When the (210) surface of TiNiGe in Pnma is calculated with the study of adsorption in HSE06 (starting from r2SCAN's structures), the adsorption energy of O by HSE06 is -0.94 eV, the adsorption energy of N by HSE06 is -0.94 eV and the adsorption energy of N less that of O by HSE06 is 0.001 eV.

We ran DFT-r2SCAN on IrSr in Cmcm and found that its volume is 27.9 Å³ per atom.

We ran r2SCAN with spin-orbit coupling, by independent particles and with the shift to G0W0's gap, where absorption reaches 1 per μm on Zn2Cd2TeSe3 in C2 (gap: G0W0, wavelength: 589, thickness: 500) and found that its photon energy at which absorption reaches 1 per μm with spin-orbit coupling is 1.84 eV.

We ran DFT-r2SCAN on BiIn2La in P4/mmm and found that its density is 8.36 g/cm³, its energy above competing phases is 41 meV/atom, its cohesive energy is 3.37 eV/atom and its states at Fermi level is 0.49 per eV per atom.

When Ba2OTe in P4/nmm is calculated with r2SCAN+rVV10, the volume is 31.7 Å³ per atom. In experiments on it, the volume is 31.49 Å³/atom (200 K, diffraction).

We ran DFT-r2SCAN on Zr6N(11-22) surface in P-3m1 and found that its surface energy is 1.92 J/m².

We ran DFT-r2SCAN on Pd4YSi2(111) surface in P42/mnm and found that its work function is 3.94 eV.

We ran DFT-r2SCAN on the (001) surface of Th5C4F in C2/m and found that its surface energy is 0.84 J/m².